| Compound | Symmetry | System | Theory | Remark | Result | lab value |
|---|---|---|---|---|---|---|
| FeAl | Pm-3m | Ga substituting for Al, 1 in 16 | r²SCAN | doubtful: the cells may be in different spin or electronic states, so their differences needn't come from the stated change | lattice constant a 2.885 Å; mean distance between the dopant and its 8 nearest neighbours 2.426 Å; per-atom volume change ΔV/V0 3.601 % | - |
| Y3PS2 | P-3m1 | neutral phosphorus interstitial (P_{i}), 24-atom supercell, referenced to the pure elements | GGA-PBEsol | - | E_f 2.9 eV | - |
| Ti7Bi | I4/mmm | neutral titanium monovacancy (VTi) (next to 2 Bi and 10 Ti), periodic cell with 32 atoms | r²SCAN | - | average DOS within approximately ±0.4 eV of the Fermi level 1.233 states/eV per atom | - |
| ZrNi5B2 | Immm | - | vdW-DF3-opt2 | - | calculated bandgap 0.0 eV | - |
| CrAlSe3 | P2_1/m | 2D slab, layer number N = 1 | r2SCAN+rVV10 | - | EA 4.8 eV | - |
| CsAuZnTe2 | C2/m | substitutional gallium on the zinc site (GaZn), 1-in-6 replacement | GGA-PBEsol | - | ΔE_sub 0.7 eV | - |
| vacancy-ordered double perovskite Rb2PdBr6 | Fm-3m | (110) surface, 10.9 Å film | CHGNet 0.3.0+D3(BJ) (machine-learned potential) | - | E_surf 0.3 J m-2 | - |
| TaNi3 | P63/mmc | neutral Ni vacancy, 24-atom cell, Ni-rich | GGA-PBEsol | - | E_f 2.1 eV | - |
| Mg2Rh2Al | P4/mbm | - | r²SCAN | - | enthalpy of formation -0.7 eV per atom | - |
| Ru2Ni3AlSi4 | Cmmm | - | GGA-PBEsol | - | polycrystalline shear wave velocity 3.096 km/s; θD^el 457.3 K | - |
| PtPd2Cu9 | P4/mmm | neutral copper monovacancy (VCu) (site 4 of 4), 48-atom supercell, referenced to the pure elements | SevenNet-0 (machine-learned potential) | - | E_f 1.0 eV | - |
| Ta2WRu9 | P4/mmm | neutral antisite tungsten on the ruthenium sublattice (WRu) (site 1 of 4), periodic cell with 48 atoms | r2SCAN+SOC | - | average DOS within approximately ±0.4 eV of the Fermi level 0.982 states/eV per atom | - |
| alpha-Zn3V2O8 | - | substitutional mercury on the zinc site (Hg_{Zn}) (site 2 of 2), 1-in-6 replacement | HSE | - | ΔE_sub 3.2 eV | - |
| Al3PAs2 | Cmc2_1 | - | SevenNet-0 (machine-learned potential) | - | enthalpy of formation -0.5 eV per atom | - |
| MgTi5N6 | C2/m | substitutional tin on the titanium site (SnTi) (site 1 of 3), 1-in-15 replacement | HSE | - | average DOS within approximately ±0.4 eV of the Fermi level 0.190 states/eV per atom | - |
| BaB6 | Pm-3m | - | PBEsol0 | - | calculated largest eigenvalue gap in the neighborhood of the Fermi level 1.009 eV; calculated energy gap between occupied and unoccupied states 1.009 eV | - |
| ScZnIn2 | - | (001)-cut slab, thickness ≈ 7 Å, indexed as {0001} in the underlying hexagonal cell, Mg substituted for the outermost In | GGA-PBEsol | - | vacuum work function 3.7 eV | - |
| V6PdAl | Pm-3 | neutral palladium monovacancy (v_{Pd}), periodic cell with 32 atoms | r²SCAN | - | average outward displacement of the defect's nearest neighbors -0.059 Å; largest host-atom relaxation distance 0.074 Å | - |
| Fe5Co4Ni | P4/m | - | BLYP | - | net magnetization 2.1 μB/atom | Fe5Co4Ni (alloy, Im-3m): saturation moment per atom 2.126 μB (300 K, VSM saturation at room temperature) |
| Sc4AsSb2Bi | P2/m | neutral antimony monovacancy (VSb) (site 2 of 2), periodic cell with 32 atoms | HSE | - | average DOS within approximately ±0.4 eV of the Fermi level 0.166 states/eV per atom | - |
| Sr2Cu6As5 | I4/mmm | neutral strontium interstitial (Sr_{i}), 26-atom supercell, referenced to the pure elements | HSE | doubtful: it includes the strain energy of another functional's geometry | E_f 1.3 eV | - |
| BaSi7P10 | P1 | substitutional selenium on the phosphorus site (SeP) (site 3 of 10), 1-in-20 replacement | SevenNet-l3i5+D3(BJ) (machine-learned potential) | - | ΔE_sub -0.2 eV | - |
| MnFe2Ni | P-6m2 | - | GGA-PBEsol | doubtful | average DOS within approximately ±0.2 eV of the Fermi level 1.205 states/eV per atom; mean Fermi speed 2.690 10⁵ m/s; spin polarisation of the electronic states near the Fermi level -29.24 %; GH 141.5 GPa; Hill-averaged Young's modulus 358.6 GPa; elastic stiffness c11 478.3 GPa | - |
| HgZn2S2Se (11-20) | R3m | 9.8 Å thick layer | GGA-PBEsol | - | calculated Eg^dir 1.208 eV | - |
| YFe2BSi | I4mm | - | r²SCAN | - | average DOS within approximately ±0.2 eV of the Fermi level 0.438 states/eV per atom; spin polarisation of the electronic states near the Fermi level 35.53 %; maximum site-projected spin moment 2.176 Bohr magnetons | - |
| L12 FePd3 | - | - | BEEF-vdW | - | average DOS within approximately ±0.4 eV of the Fermi level 1.065 states/eV per atom; spin polarisation of the electronic states near the Fermi level -56.62 %; maximum site-projected spin moment 3.305 Bohr magnetons | ordered moment 2.7 μB (Cu3Au type, for Fe) |
| Fr2AgF6 | Fm-3m | neutral copper at an interstitial site (Cu_{i}), periodic cell with 36 atoms | r²SCAN | doubtful: the cells may be in different spin or electronic states, so their differences needn't come from the stated change | net spin magnetization integrated over the cell 3 Bohr magnetons | - |
| Zr4NbCN4 | R-3m | neutral C-on-N antisite (next to 6 Zr), 30-atom cell | r²SCAN | - | average outward displacement of the defect's nearest neighbors -0.015 Å; largest host-atom relaxation distance 0.040 Å | - |
| ordered ZnS0.6Se0.4 | Imm2 | - | PET-MAD-S 1.6 (machine-learned potential) | - | average volume per atom 21 Å^3/atom | - |
| Ca3Mg2Al7 | - | (100)-cut slab, ~14 Å thick, indexed on the ordered crystal's axes, outermost Al replaced by Sn | GGA-PBEsol | doubtful: a label or description may not fit the structure that was computed | average DOS within approximately ±0.2 eV of the Fermi level 0.436 states/eV per atom | - |
| NiCu3 (11-20) | P-6m2 | 7.5 Å thick layer | r²SCAN | - | calculated bandgap 0.0 eV | bulk Cu0.75Ni0.25 (alloy, Fm-3m): band gap 0 eV (metallic, no gap) |
| HfZr4Nb2N7 | Cm | neutral zirconium monovacancy (VZr) (site 4 of 4), periodic cell with 42 atoms | GGA-PBEsol | - | average DOS within approximately ±0.4 eV of the Fermi level 0.325 states/eV per atom | - |